{"compound": "monoclinic TiV3O8", "space_group": "P2/m, monoclinic", "system": "pressure: 5 GPa", "method": "PBEsol", "total magnetic moment per atom [μB/atom]": 0.25}
{"compound": "rhombohedral Zn5S4Te", "space_group": "R3m, rhombohedral", "method": "PET-MAD-S 1.6 (machine-learned potential)", "lowest ω_opt(Γ) (< 0 if imaginary) [cm⁻¹]": 40.13}
{"compound": "trigonal TiSe2 (titanium diselenide)", "space_group": "P-3m1, trigonal", "system": "at the lattice parameters of HfSe2", "method": "LDA", "⟨v_F⟩ [10⁵ m/s]": 2.553}
{"compound": "MgZnCl4", "space_group": "Cmmm", "method": "HSE06@PBE", "computed direct band gap [eV]": 4.707}
{"compound": "monoclinic TiMoSi2", "space_group": "P21/m, monoclinic", "system": "-3.6% uniaxial strain parallel to [001]", "method": "PBEsol", "mean density of states in a window of roughly ±0.2 eV centred on E_F [states/eV per atom]": 0.433, "strain energy per atom [meV per atom]": 11.81, "uniaxial normal stress (compression negative) [GPa]": -7.580}
{"compound": "rhombohedral AlInO3", "space_group": "R3c, rhombohedral", "system": "under biaxial strain of +0.8% in the (0001) plane", "method": "PBEsol", "effective mass of electrons [m_e]": 0.28}
{"compound": "tetragonal ScTiCu2", "space_group": "P4/mmm, tetragonal", "system": "under biaxial strain of -3.6% in the (001) plane", "method": "MACE-MPA-0 (machine-learned potential)", "average volume per atom [A^3/atom]": 15.6}
{"compound": "Pb2SeTe", "space_group": "R-3m", "system": "+0.5% biaxial strain in the (0001) plane", "method": "GFN1-xTB (tight binding)", "strain energy per atom [meV per atom]": 0.366, "mean in-plane normal stress in the tension-positive convention [GPa]": 0.412}
{"compound": "tetragonal GeSi3", "space_group": "P-4m2, tetragonal", "method": "LDA", "average volume per atom [A^3/atom]": 20.3}
{"compound": "trigonal W2SSe2Te", "space_group": "P3m1, trigonal", "method": "rev-vdW-DF2", "average volume per atom [A^3/atom]": 21.0}
{"compound": "tetragonal Ca3MnReSe7", "space_group": "I4mm, tetragonal", "method": "PBEsol", "mean density of states in a window of roughly ±0.4 eV centred on E_F [states/eV per atom]": 0.516, "spin polarisation in the vicinity of the Fermi level [%]": -2.53, "largest local magnetic moment (spin contribution) [μB]": 3.497}
{"compound": "trigonal HfNb2CN2", "space_group": "P-3m1, trigonal", "method": "MACE-MPA-0 (machine-learned potential)", "average volume per atom [A^3/atom]": 11.4}
{"compound": "B2 RuHf", "space_group": "Pm-3m, cubic", "method": "rev-vdW-DF2", "B_0 [GPa]": 204}
{"compound": "Sn2GeSi", "space_group": "Pmm2", "system": "-0.75% biaxial strain in the (001) plane", "method": "PBEsol+SOC", "mean density of states in a window of roughly ±0.2 eV centred on E_F [states/eV per atom]": 0.069}
{"compound": "trigonal TiMo2PtS8", "space_group": "P3m1, trigonal", "method": "PBE+D3(BJ)", "length of lattice vector a [Å]": 3.228, "c lattice constant [Å]": 23.53, "crystal density [g/cm^3]": 5.406, "average nearest-neighbour interatomic distance [Å]": 2.407, "shortest center-to-vertex distance in the Pt coordination polyhedron [Å]": 2.346, "longest Pt bond length in the first coordination shell [Å]": 2.495}
{"compound": "Ti5CN4", "space_group": "I4/m", "system": "+0.8% biaxial strain in the (001) plane", "method": "PBE", "average volume per atom [A^3/atom]": 9.8}
{"compound": "In5GaP2Sb4", "space_group": "Cm", "method": "PET-MAD-S 1.6+D3(BJ) (machine-learned potential)", "remark": "without LO-TO splitting", "maximum zone-center phonon frequency (no LO-TO splitting) [cm⁻¹]": 325}
{"compound": "rhombohedral Al4Hf3C6", "space_group": "R-3m, rhombohedral", "method": "PBEsol", "E_f [eV per atom]": -0.52}
{"compound": "tetragonal ZnGa2GeO6", "space_group": "I4/m, tetragonal", "method": "r2SCAN+rVV10", "effective mass of electrons [m_e]": 0.40}
{"compound": "trigonal WMoN2", "space_group": "P3m1, trigonal", "system": "pressure: 6 GPa", "method": "PBEsol", "length of lattice vector a [Å]": 2.818, "c lattice constant [Å]": 11.36, "crystal density [g/cm^3]": 13.09, "average nearest-neighbour interatomic distance [Å]": 2.136, "shortest center-to-vertex distance in the W coordination polyhedron [Å]": 2.112, "longest W bond length in the first coordination shell [Å]": 2.215}
{"compound": "rhombohedral Hf2Zr2C3N", "space_group": "R-3m, rhombohedral", "method": "PBE", "mean density of states in a window of roughly ±0.2 eV centred on E_F [states/eV per atom]": 0.148}
{"compound": "TiNb2TaC4", "space_group": "P2/m", "system": "+3% uniaxial strain along [100]", "method": "r2SCAN", "mean density of states in a window of roughly ±0.2 eV centred on E_F [states/eV per atom]": 0.337, "strain energy per atom [meV per atom]": 14.61, "uniaxial normal stress (compression negative) [GPa]": 14.21}
{"compound": "ZrMoIr2Si2", "space_group": "Pmc21", "system": "at 8 GPa", "method": "CHGNet 0.3.0 (machine-learned potential)", "average volume per atom [A^3/atom]": 14.7}
{"compound": "rhombohedral YGaO3", "space_group": "R-3, rhombohedral", "system": "ordered R-3 structure with 43% unlike-atom pairs", "method": "r2SCAN", "computed band-gap energy [eV]": 2.99}
{"compound": "half-Heusler TiCoSb", "space_group": "F-43m", "system": "+2.4% uniaxial strain along [110], other dimensions held", "method": "GW (G0W0 from PBE)", "computed band-gap energy [eV]": 1.36}
{"compound": "trigonal SnO2 (tin dioxide)", "space_group": "P3121, trigonal", "method": "PBEsol", "average volume per atom [A^3/atom]": 16.5, "measured": "SnO2 (P42/mnm): volume = 11.92 Å³/atom (diffraction)"}
{"compound": "antifluorite sodium oxide", "system": "under biaxial strain of +2.4% in the (110) plane", "method": "PBE", "static dielectric constant ε_0": 8.4, "measured": "unstrained Na2O (Fm-3m): static permittivity = 15 (at 450 MHz)"}
{"compound": "tetragonal Pb2NbSnO6", "space_group": "P4/mmm, tetragonal", "method": "LDA", "average volume per atom [A^3/atom]": 13.4}
{"compound": "tetragonal Cu2CoF4", "space_group": "P4122, tetragonal", "method": "PBE+U", "computed band gap on the k-point mesh, which may exceed the true gap (0 if below 0.1 eV) [eV]": 0.55}
{"compound": "InAlPAs", "space_group": "R3m", "system": "-2% biaxial strain in the (10-10) plane", "method": "PBEsol", "ε_⊥ (normal to the (10-10) plane) [%]": 1.546}
{"compound": "cubic Co2P (dicobalt phosphide)", "space_group": "Fm-3m, cubic", "method": "PBEsol", "lowest ω_opt(Γ) (< 0 if imaginary) [cm⁻¹]": 312.4}
{"compound": "tetragonal IrCuAl4", "space_group": "P4/mmm, tetragonal", "method": "PBE", "E_f [eV per atom]": -0.36}